Simulation summary

Calculations on Ti5Zr4As2 (Pbam) with LDA yield a bulk modulus of 135 GPa. Calculations on Ba3Ti3O12B2 (P31m) with r2SCANh yield an electronic permittivity of 4.10, a lowest optical vibration at Γ of 76 cm⁻¹ and a highest vibration at Γ, with the longitudinal shift of 1394 cm⁻¹. With r2SCAN, we obtain for Tl2AlGe4BO12 (I-4) a calculated least direct gap of 4.74 eV. With r2SCAN+rVV10, we obtain for a (010) slab of ClF8P (C2/c) a surface energy of 0.20 J/m². With r2SCAN, we obtain for Bi6Mg5CaBa3 (Cm) a shear modulus of 22 GPa and a Young's modulus of 55 GPa. Calculations on GeTe (P213) (no spin) with r2SCAN yield a density of 5.50 g/cm³ and a cohesive energy of 3.06 eV/atom. Measurements on GeTe (R3m) find a density of 6.14 g/cm³ and a cohesive energy of 589 kJ/mol (heats of formation). Calculations on niobium dioxide (NbO2) (P21/c) (temperature: 300) with r2SCAN yield a lattice thermal conductivity along c at 300 K by the Boltzmann equation in r2SCAN of 9.11 W/(m K). Experimentally, NbO2 (I41/a) has a thermal conductivity of 2.9 W/(m K) (film, 52 nm, along c, 295 K, time-domain thermoreflectance). With r2SCAN, we obtain for FeTiB (P-62m) a shear modulus of 198.9 GPa and a Young's modulus of 474 GPa.